triclinic Fe3Li4Nb2O16Ti3 (P1) was studied in r²SCAN, where its density equals 4.37 g/cm³, its energy above competing phases equals 45 meV/atom and its cohesive energy equals 5.90 eV/atom.

Within r²SCAN, W2FeB2 (Immm) is found to have a shear modulus of 200 GPa and a Young's modulus of 495 GPa.

Within r²SCAN, tetragonal Cu4Te4Zr (I-42m) is found to have a volume of 24.9 Å³/atom.

Within r2SCAN+U, trigonal MoO6Sc2 (P321) is found to have a bulk modulus of 168 GPa.

tetragonal Al3Nb5 (I4/mcm) was studied in r2SCAN+rVV10, where its density equals 6.62 g/cm³, its energy above competing phases equals 51 meV/atom, its cohesive energy equals 5.94 eV/atom and its states at Fermi level equals 0.54 per eV per atom.

Within HSE, rhombohedral La3O6Sn (R-3) is found to have a calculated least direct gap of 3.39 eV and a calculated band gap with spin-orbit coupling of 3.25 eV.

HfSnO4 (P2/c) was studied in r2SCANh, where its volume equals 12.0 Å³/atom.

rhombohedral InLa3O6 (R-3) was studied in the study of doping limits (r2SCAN, against HSE06's band edges), where its p-type doping limit above the valence-band top equals 1.03 eV and its n-type doping limit below the conduction-band bottom equals 0.93 eV.

PtTl (P6/mmm) (no spin) was studied in r²SCAN, where its density equals 15.17 g/cm³, its cohesive energy equals 4.03 eV/atom and its states at Fermi level equals 0.271 per eV per atom.

Within r²SCAN, half-Heusler IrSnTi(311) is found to have a surface energy of 1.54 J/m2.

Within the study of doping limits (r2SCAN+rVV10, against HSE06's band edges), orthorhombic BaCuLaTe3 (Pnma) is found to have a n-type doping limit below the conduction-band bottom of 0.22 eV and a p-type doping limit above the valence-band top of 0.15 eV.

monoclinic Nd2O4(11-1) (C2/m) was studied in HSE06, as a correction to r2SCAN (remark: 4f levels left out), where its electron affinity by HSE06 equals 1.17 eV and its ionisation energy by HSE06 equals 6.33 eV.

Within r²SCAN, the (10-12) surface of AlTi2V2N3 (P63/mmc) is found to have a surface energy of 1.97 J/m2.

Within HSE, orthorhombic Ca3PbTe4 (Cmmm) is found to have a calculated band gap of 2.70 eV.

Within r²SCAN, triclinic O7Rb2Te3 (P-1) is found to have a bulk modulus of 21 GPa.

trigonal CoCuGe2Hf2 (P3m1) was studied in r²SCAN, where its density equals 11.05 g/cm³, its energy above competing phases equals 13 meV/atom, its cohesive energy equals 5.43 eV/atom and its states at Fermi level equals 0.11 per eV per atom.

orthorhombic Fe3Ga2Ge4 (Cmcm) was studied in r²SCAN, where its energy of the cheapest swap of two unlike atoms equals 0.10 eV.

hexagonal C3Hf4In (P6_3/mmc) was studied in r²SCAN, where its density equals 11.93 g/cm³, its energy above competing phases equals 0 meV/atom, its cohesive energy equals 7.31 eV/atom and its states at Fermi level equals 0.19 per eV per atom.

Within HSE, 3R-AgO2Sc is found to have a net moment of 0.00 μB/atom.

monoclinic C3V2Zr2 (C2/m) was studied in r²SCAN, where its bulk modulus equals 207 GPa.

Measurements on BaZn2As2 (tetragonal ThCr2Si2-type (beta), I4/mmm) find a band gap of 0.23 eV (ceramic, four-probe dc conductivity). α-BaZn2As2 (Pnma) was studied in HSE, where its calculated band gap equals 0.72 eV.

Within r²SCAN, orthorhombic CaIn2Ir(041) (Cmcm) is found to have a surface energy of 1.00 J/m2.

byströmite (magnesium antimonate) (gap: G0W0, wavelength: 589, thickness: 500) was studied in r2SCAN with independent particles and G0W0's gap, where absorption reaches 1 per μm (remark: 0.76 eV above the gap), where its photon energy at which absorption reaches 1 per μm equals 4.62 eV.

monoclinic Ag2HgSSnTe3 (Cm) was studied in r2SCAN with spin-orbit coupling, where its band gap with spin-orbit coupling in r2SCAN equals 0.11 eV.

Measurements on ScC (Fm-3m) find a band gap of 0 eV (a metal, no gap). Within GGA-PBEsol, ScC (Pnma) is found to have a calculated band gap of 0.00 eV.

Within r²SCAN, cubic BaPt2(331) (Fd-3m) is found to have a surface energy of 0.95 J/m2.

The (301) surface of CaZn11 (I41/amd) was studied in r²SCAN, where its surface energy equals 1.18 J/m2.

Within r²SCAN, Bi2GeO5 (Cmc21) is found to have a density of 8.09 g/cm³ and a cohesive energy of 4.36 eV/atom.

Within PBE0, trigonal Ag3Ca3F18La2Y (P3) is found to have a density of 5.19 g/cm³ and an energy above competing phases of 7 meV/atom.

rhombohedral sodium indate (NaInO2) (R-3m) was studied in the study of doping limits (r2SCAN, against HSE06's band edges), where its n-type doping limit below the conduction-band bottom equals -0.71 eV, its p-type doping limit above the valence-band top equals 0.80 eV and its lower doping limit equals -0.71 eV.

trigonal Al4C4Hf (P-3m1) was studied in a search for other structures (r2SCAN, from learned potentials' guesses), where its height above the crystal of the lowest other structure that a search finds equals 16 meV per atom.

Within r2SCAN+rVV10, tetragonal copper tungsten selenide (Cu2WSe4) (I-42m) is found to have a volume of 23.5 Å³/atom.